{"formula": "tetragonal O1 Pt2 S1", "sg": "P-4m2", "xc": "HSEsol", "magnetic moment [μB per atom]": 0.00}
{"formula": "rhombohedral ordered Ga0.5Al1.5O3", "sg": "R3", "observed": "Ga0.5Al1.5O3 (alloy, R-3c): band gap 7.88 eV (film, XPS energy-loss onset)", "xc": "G₀W₀@r²SCAN", "calculated band gap by G0W0 [eV]": 8.12}
{"formula": "monoclinic Cu9 O10", "sg": "C2/m", "xc": "r²SCAN+U+rVV10", "remark": "the magnetic order is undecided", "magnetic moment [μB per atom]": 0.00}
{"formula": "trigonal Al12 As23 Ga11 Ge2 (0001)", "sg": "P3m1", "xc": "r2SCAN", "remark": "may be polar", "surface energy [J/m²]": 0.99}
{"formula": "monoclinic thallium metavanadate", "sg": "C2/c", "xc": "r2SCAN", "magnetic moment [μB per atom]": 0.00}
{"formula": "tetragonal Pt8 Ti1 (211)", "sg": "I4/mmm", "xc": "r2SCAN", "work function [eV]": 5.01}
{"formula": "Mn3AlI7", "sg": "R-3", "xc": "r²SCAN+U+rVV10", "magnetic moment [μB per atom]": 0.00}
{"formula": "monoclinic Ag1 O3 Te1", "sg": "P21/m", "xc": "r2SCAN", "bulk modulus [GPa]": 82}